Computed values

crystal & symmetry & case & theory & volume [A^3/atom] & measured \\
\hline
α′-Ag3In & Pm-3m & - & r²SCAN & 18.4 & volume = 17.79 Å³/atom (diffraction) \\
Pt2Cu3 & R-3m & -1% biaxial strain in the (11-20) plane & MEAM (force field) & 13.3 & - \\
Gd4CoPb8 & Pmm2 & - & PBE+U & 28.1 & - \\
Ga3AlP4 & Amm2 & at 4.5 GPa & GGA-PBEsol & 19.2 & - \\
silicon carbide (SiC) & Cm & - & GFN1-xTB (tight binding) & 11.5 & SiC (24-layer polytype, R3m): volume = 10.37 Å³/atom (diffraction) \\
CuPt-ordered Ga2AsSb & R3m & -1.5% biaxial strain in the (0001) plane & GGA-PBEsol & 25.0 & - \\
Cs2LiIrC6N6 & Fm-3m & +2.4% biaxial strain in the (001) plane & MACE-MPA-0 (machine-learned potential) & 20.4 & unstrained Cs2LiIrC6N6 (Fm-3m): volume = 19.25 Å³/atom (diffraction) \\
MgZnSiGeO6 & R3 & +3% biaxial strain in the (0001) plane & rigid-ion Morse (force field) & 9.9 & - \\
FeNiB2 & P21/m & -0.75% uniaxial strain along [100] & GGA-PBEsol & 7.7 & - \\
HfSn3Te8 & P-3m1 & - & PBE+D3(BJ) & 30.1 & - \\
CrVP2 & Imm2 & - & GGA-PBEsol & 12.5 & - \\
Hf2TiVSe8 & Pm & - & GGA-PBE & 25.7 & - \\
AgC6 & P6/mmm & - & GGA-PBEsol & 13.4 & - \\
Ca5Ni2Sb & I4/mcm & - & GGA-PBE & 27.1 & - \\
Hf2SnSiO8 & I-4m2 & +2% biaxial strain in the (001) plane & LDA & 11.9 & - \\
AgInI2 & I4/mcm & - & MACE-MPA-0 (machine-learned potential) & 35.1 & - \\
Mg8S4Se3Te & P3m1 & +2.25% biaxial strain in the (0001) plane & PET-OMat-S+D3(BJ) (machine-learned potential) & 25.4 & - \\
B2NSb & P3m1 & -1% biaxial strain in the (0001) plane & GGA-PBE & 12.0 & - \\
ordered In0.5Al0.5N & P3m1 & +1% uniaxial strain along [0001] & GGA-PBE & 13.3 & - \\
LaAl2B & P6222 & +1% uniaxial strain along [11-20] & GGA-PBE & 18.8 & - \\
Ca3Ag3P2Bi & P-6 & - & r2SCAN+D3(BJ) & 21.6 & - \\
Li4Ti2SiGeO10 & P-4m2 & +1.2% biaxial strain in the (001) plane & PET-MAD-S 1.6 (machine-learned potential) & 10.5 & - \\
CsRbPt3S4 & Fmm2 & - & GGA-PBEsol & 25.6 & - \\
IrCo2Si6 & P-3m1 & at 5 GPa & GGA-PBE & 13.4 & - \\
K2SbNbO6 & P4/mmm & -2.4% biaxial strain in the (001) plane & GGA-PBEsol & 12.1 & - \\
B8P3As2Sb3 & P3m1 & - & PET-MAD-S 1.6 (machine-learned potential) & 14.6 & - \\
Mn3AlC & Pm-3m & - & GGA-PBE & 11.0 & - \\
CoFe & Pm-3m & - & LAK & 12.1 & volume = 11.66 Å³/atom (diffraction) \\
ZrGe3O8 & C222 & - & rigid-ion Morse (force field) & 11.2 & - \\
TiW2 & Cmmm & +0.75% biaxial strain in the (001) plane & MACE-MPA-0 (machine-learned potential) & 16.2 & - \\
MnFe2Al & I4/mmm & - & SevenNet-l3i5 (machine-learned potential) & 11.5 & - \\
Hf4CN3 & I4/mmm & - & r²SCAN & 11.7 & - \\